Simulation summary

compound & symmetry & experimental value & functional & volume per atom [Å3/atom] \\
\hline
Li2PdIn & F-43m & - & DFT-PBEsol & 15.7 \\
trigonal Mg$_2$VO$_3$ & P$\bar{3}$m1, #164 & - & DFT-r2SCAN & 9.4 \\
tetragonal Li$_2$CoIn$_8$ & P4/mmm, #123 & - & DFT-r2SCAN & 21.8 \\
InGeO3 & P-31m & - & HSEsol & 14.3 \\
tetragonal HfZrTi$_2$As$_2$ & I4mm, #107 & - & DFT-r2SCAN & 17.5 \\
CaGe3 & I4/mmm & - & DFT-r2SCAN & 20.8 \\
triclinic potassium dimolybdate & P$\bar{1}$, #2 & volume = 15.79 Å³/atom (diffraction) & DFT-r2SCAN & 16.0 \\
C14 HfAl$_2$ & - & - & DFT-r2SCAN & 17.1 \\
hexagonal HfVP & P$\bar{6}$2m, #189 & - & DFT-r2SCAN & 15.1 \\
Fe5(PO4)4 & P-1 & - & DFT-r2SCAN & 12.1 \\
cubic Pt$_3$Ga$_7$ & Im$\bar{3}$m, #229 & - & DFT-r2SCAN & 17.0 \\
orthorhombic K$_2$TiTeS$_2$ & Cmcm, #63 & - & r²SCAN+rVV10 & 28.2 \\
orthorhombic NaPtGaO$_4$ & Imma, #74 & - & DFT-r2SCAN & 11.8 \\
orthorhombic SrPtZn & Pnma, #62 & - & DFT (LDA) & 20.4 \\
orthorhombic Sc$_3$As$_2$ & Pnma, #62 & volume = 20.49 Å³/atom (diffraction) & DFT-r2SCAN & 20.6 \\
cubic SnGe & F$\bar{4}$3m, #216 & - & r²SCAN+rVV10 & 28.4 \\